First-principles data

Within r2SCAN+U, Cd3Co3Fe2O12 [No. 230] is found to have an atomic volume of 11.5 A^3/atom.

Within r2SCAN+rVV10, La2Bi [No. 139] is found to have an atomic volume of 33.9 A^3/atom.

Within r2SCAN, Sm3InC [No. 221] is found to have a mass density of 7.45 g/cm^3, an E_compound − E_competing phases of -75 meV/atom and a density of states at the Fermi energy of 0.20 per eV per atom.

Within PBE, LaBiCu2S4 [P21] is found to have a mass density of 5.95 g/cm^3, an E_compound − E_competing phases of 29 meV/atom and an E_coh per atom of 4.11 eV atom⁻¹.

NaMnBr3 [No. 161] was studied in r2SCAN+U+rVV10, where its enthalpy of formation equals -1.44 eV atom⁻¹.

Within r2SCAN, La3Au4 [No. 148] is found to have a mass density of 11.11 g/cm^3, an E_compound − E_competing phases of -10 meV/atom, an E_coh per atom of 4.54 eV atom⁻¹ and a density of states at the Fermi energy of 0.72 per eV per atom.

cubic perovskite SrRhO3 was studied in r2SCAN, where its magnetic moment per atom equals 0.26 μB per atom.

ThTiO4 [No. 88] was studied in r2SCAN, where its atomic volume equals 13.1 A^3/atom.

YTi3N5 [No. 8] was studied in r2SCAN, where its magnetic moment per atom equals 0.00 μB per atom.

CaI2 (calcium diiodide) [No. 58] was studied in HSE06, where its calculated smallest valence-to-conduction band separation at the same k-point equals 4.54 eV.

La2MgTcO6 [No. 14] was studied in r2SCAN, where its enthalpy of formation equals -3.06 eV atom⁻¹.

Within r2SCAN, Ba2SrF6 [No. 189] is found to have an enthalpy of formation of -4.18 eV atom⁻¹.

RbBa2(N3)5 [No. 13] was studied in r2SCAN, where its atomic volume equals 16.0 A^3/atom.

Mg2Au [Pnma] was studied in PBE, where its bulk modulus K equals 58 GPa.

Rb2KAgF6 [I4/m] was studied in r2SCAN, where its atomic volume equals 18.4 A^3/atom.

Nb2VN5 [Cmcm] was studied in r2SCAN, where its magnetic moment per atom equals 0.00 μB per atom.

Ac3SbSe3 [No. 5] was studied in r2SCAN+rVV10, where its magnetic moment per atom equals 0.00 μB per atom.

BaSr3FeO5 [No. 47] was studied in r2SCAN+rVV10, where its largest local moment equals 3.24 Bohr magnetons, its μ0M equals 0.00 T and its magnetic energy difference ΔE = E_other − EFM (lowest-energy other order) equals -114 meV per magnetic atom.

Sb4As2Te3 [P-3m1] was studied in r2SCAN+rVV10, where its atomic volume equals 28.8 A^3/atom.

BeCrCl4 [P42/mcm] was studied in r2SCAN+U, where its mass density equals 1.98 g/cm^3 and its E_compound − E_competing phases equals 45 meV/atom.

Within r2SCAN+rVV10, RbCrI2F2 [No. 123] is found to have a mass density of 4.66 g/cm^3, an E_compound − E_competing phases of 144 meV/atom and an E_coh per atom of 3.51 eV atom⁻¹.

Cd2B2O5 (cadmium pyroborate) [No. 2] was studied in HSE06, where its enthalpy of formation equals -1.94 eV atom⁻¹.

Nb4Ni5Ga4 [No. 215] was studied in PBE, where its atomic volume equals 15.2 A^3/atom.

Measurements on Ag2MoO4 (Fd-3m) find a volume of 14.45 Å³/atom (298 K, diffraction). Within r2SCAN, spinel silver orthomolybdate is found to have an atomic volume of 14.3 A^3/atom.

Hg3AsSe4Br [P63mc] was studied in r2SCAN+D4, where its magnetic moment per atom equals 0.00 μB per atom.

Within r2SCAN, Co5Ni4Be11 [No. 123] is found to have a magnetic moment per atom of 0.00 μB per atom.

HfSnO3 [No. 167] was studied in r2SCAN+rVV10, where its mass density equals 8.47 g/cm^3 and its E_coh per atom equals 6.40 eV atom⁻¹.

KAgSe [No. 129] was studied in vdW-DF-cx, where its enthalpy of formation equals -0.66 eV atom⁻¹.

Within an optimally tuned hybrid (PBE-based), BaZn(CO3)2 [No. 19] is found to have a tuned percentage of short-range HF exchange of 34.9 % and a quadratic spread of the Wannier function used to tune the functional of 1.90 Å².

RbNaCrN2 [No. 2] was studied in r2SCAN, where its mass density equals 3.97 g/cm^3, its E_compound − E_competing phases equals 47 meV/atom and its E_coh per atom equals 3.41 eV atom⁻¹.

Within r2SCAN+rVV10, NaNi3AlO8 [No. 164] is found to have a calculated band-gap energy of 1.31 eV.

Within r2SCAN, Zr2ZnSb3 [No. 115] is found to have a calculated band-gap energy of 0.00 eV.